First-principles data

Task: estimate the HSE12s result for the (11-20) surface of ThCu2P2 (P-3m1) (7.9 Å film).
Answer: calculated E_g 0.78 eV

Task: estimate the WC result for the Ca2ZnNAs (010) surface (P21/m) (7.6 Å film).
Answer: electron affinity (EA) 2.21 eV

Task: estimate the PET-MAD-S 1.6 (machine-learned potential) result for NbIrB3 (Cmcm).
Answer: K_0 275 GPa

Q: What does PBEsol give for the Ti2TaZn (110) surface (P4/mmm) (6.8 Å film) (remark: doubtful: the cells may differ in a second way, such as a distortion that only some of them made, so their differences needn't come from the stated change)?
A: The surface energy is 2.12 J/m2.

Q: What does r2SCAN give for Ag2Te3Mo3O16 (C2)?
A: The unit-cell parameter a is 10.34 Å, the unit-cell edge length b is 11.28 Å and the lattice parameter c is 7.423 Å.
Experiment gives it b = 11.296 Å (293 K, X-ray diffraction, on the paper's own axes).

Q: What does PBEsol give for a (111) film of Ir6Al2B (about 9 Å thick (on the ordered crystal's own axes))?
A: The unit-cell parameter a is 5.549 Å, the mean distance to the closest neighbouring atom is 2.179 Å and the out-of-plane distance between the outermost atoms is 6.699 Å.

Q: What does HSE06 give for MgCu8In3 (P3m1)?
A: The DOS within ~0.4 eV of E_F is 0.196 states/eV per atom.

Q: What does LDA give for potassium at the strontium position (K_Sr) in strontium hexaboride (Pm-3m) (1 in 8) (remark: doubtful: it includes the strain energy of another functional's geometry)?
A: The substitution energy E_sub is 2.63 eV.

Task: estimate the HSE12 result for LaCoNiP2 (I-4m2).
Answer: total magnetic moment per atom 0.42 μ_B/atom

Q: What does r2SCAN give for rhodium at the platinum position (Rh_Pt) (next to 3 Pt and 3 Te) in mitrofanovite Pt3Te4 (16.7% Rh) (remark: doubtful)?
A: The lattice parameter c is 36.91 Å.

Q: What does r2SCAN give for a neutral Ga vacancy in VCuGa2 (P4/mmm) (32-atom cell)?
A: The mean outward displacement of first-shell atoms from the defect site is -0.041 Å and the maximum atomic displacement in the host lattice is 0.125 Å.

Q: What does PBEsol give for the (100) surface of W4Cr5 (I4/mmm) (8.9 Å film)?
A: The surface energy is 3.76 J/m2.

Q: What does TM give for SnBiSe3 (P21/m) (remark: doubtful: it includes the strain energy of another functional's geometry)?
A: The formation energy is -0.38 eV atom⁻¹.

Q: What does MACE-MPA-0 (machine-learned potential) give for a neutral manganese vacancy (V_Mn) in MnFeAl2 (Cmcm) (32-atom cell, from the pure elements) (remark: doubtful)?
A: The ΔE_f is 0.04 eV.

Q: What does HISS give for the (110) surface of B4CO4 (I-4) (16.1 Å film)?
A: The electron affinity (EA) is 1.97 eV.

Q: What does HSE06 give for phosphorus at the sulfur position (P_S) in Ag2MnGeS4 (I-4) (1 in 16) (remark: doubtful: it includes the strain energy of another functional's geometry)?
A: The substitution energy E_sub is 1.99 eV.

Q: What does PBEsol give for Y6In2N (Fm-3m)?
A: The lowest optical phonon frequency at Γ (imaginary shown as negative) is 60.46 cm⁻¹.

Task: estimate the r2SCAN result for the neutral boron interstitial (B_i) in PtNi5GeSi5 (Pm) (24-atom cell).
Answer: DOS within ~0.4 eV of E_F 0.315 states/eV per atom

Q: What does HSE06 give for the Ni3In4 (110) surface (C2/m) (11.6 Å film) (remark: doubtful: it includes the strain energy of another functional's geometry)?
A: The surface energy is 1.12 J/m2.

Q: What does HSE06 give for Ta substituting for Hf in Cu2HfP2 (P-3m1) (1 in 6)?
A: The DOS within ~0.4 eV of E_F is 0.170 states/eV per atom.

Task: estimate the PBEsol+D3(BJ) result for the (001) surface of CdGeO3 (C2/c) (7.9 Å film).
Answer: VBM depth below vacuum 6.56 eV

Q: What does r2SCAN+D3(BJ)-ATM give for In3AsSSe2 (Pmn21) (remark: doubtful: it includes the strain energy of another functional's geometry)?
A: The formation energy is -0.60 eV atom⁻¹.

Q: What does r2SCAN give for the Nb4SbSe8 (001) surface (F-43m) (15.8 Å film)?
A: The calculated E_g is 0.00 eV.

Q: What does LDA give for a neutral tellurium vacancy (V_Te) (site 1 of 3) in Hg6SSe2Te3 (P1) (36-atom cell)?
A: The calculated energy gap between occupied and unoccupied states is 0.050 eV.

Q: What does MS-PBEl give for the (110) surface of CsCl-type NpAs (Pm-3m) (7.3 Å film) (remark: doubtful: it includes the strain energy of another functional's geometry)?
A: The surface energy is 0.94 J/m2.

Task: estimate the TASK result for the InAl2AsSb2 (010) surface (Imm2) (12.9 Å film).
Answer: VBM depth below vacuum 5.18 eV

Task: estimate the MACE-MPA-0 (machine-learned potential) result for CsRb2K2LiBi2 (R-3m).
Answer: volume 43.0 Å^3/atom

Task: estimate the PBEsol result for W3SeO12 (C2).
Answer: conduction-band effective mass 0.63 m0

Q: What does r2SCAN+SOC give for the (100) surface of InGaBSb3 (Imm2) (8.3 Å film)?
A: The work function is 4.34 eV.

Q: What does HSE06 give for the In2GaNSb2 (11-20) surface (P3m1) (8.2 Å film) (remark: doubtful: this k-mesh is coarse for a metal)?
A: The VBM depth below vacuum is 4.91 eV.

Q: What does LDA give for BaIrPtS2O4 (C2) (remark: doubtful: it includes the strain energy of another functional's geometry)?
A: The mixing energy relative to BaIrPtO6 and BaIrPtS6 in the P312 structure is 33.76 meV atom⁻¹.

Task: estimate the HSE12 result for magnesium indium selenide (I-42m).
Answer: calculated minimum direct energy gap 2.304 eV